DFT results

Ta<sub>3</sub>WGe<sub>4</sub>Si<sub>4</sub> (Cm) by LDA → computed band gap 0.0 eV
Ba<sub>2</sub>CoCuO<sub>6</sub> (P-3m1) by SevenNet-0 (machine-learned potential) → bulk modulus B 69 GPa
Ir by PBE → atomic volume 15 A^3/atom [lab value: volume = 14.15 Å³/atom (diffraction)]
AgO4I (I-42m), (110) surface, 7.4 Å film by PET-OMat-S+D3(BJ) (machine-learned potential) → surface energy 0.3 J/m²
Fe (I4/mmm), neutral H interstitial, 32-atom simulation cell by PBE → maximum change in position of a host atom 0.057 Å
silver subfluoride (Ag<sub>2</sub>F) (P-3m1), neutral Ag vacancy defect, 27-atom simulation cell by PBE → average outward relaxation of the first-neighbor shell around the defect 0.066 Å, maximum change in position of a host atom 0.085 Å
anatase HfO2 (I41/amd), (001) surface, 10.5 Å film by PBE → valence band maximum below the vacuum level 5.9 eV
Li5NCl2 (R-3m), C substituting for N, 1 in 4 by SCAN (remark: doubtful: it includes the strain energy of another functional's geometry) → substitution energy 4.1 eV
Co<sub>3</sub>Ni<sub>2</sub>Si<sub>10</sub> (C2/m) by r²SCAN → minimum atomic pair distance r<sub>min</sub> 2.272 Å
BiSbSTe<sub>2</sub> (R3m), Se dopant on a S site, 1/7 substitution by MACE-MPA-0 (machine-learned potential) (remark: doubtful: it includes the strain energy of another functional's geometry) → substitution energy -0.1 eV
GaSb, (110) facet, t<sub>film</sub> = 4.4 Å by PET-OMat-S (machine-learned potential) → surface energy 0.4 J/m²
orthorhombic IrSi, (100) facet, t<sub>film</sub> = 11.1 Å by PBEsol → electronic DOS in a window of about ±0.2 eV centered on the Fermi energy 0.613 states/eV per atom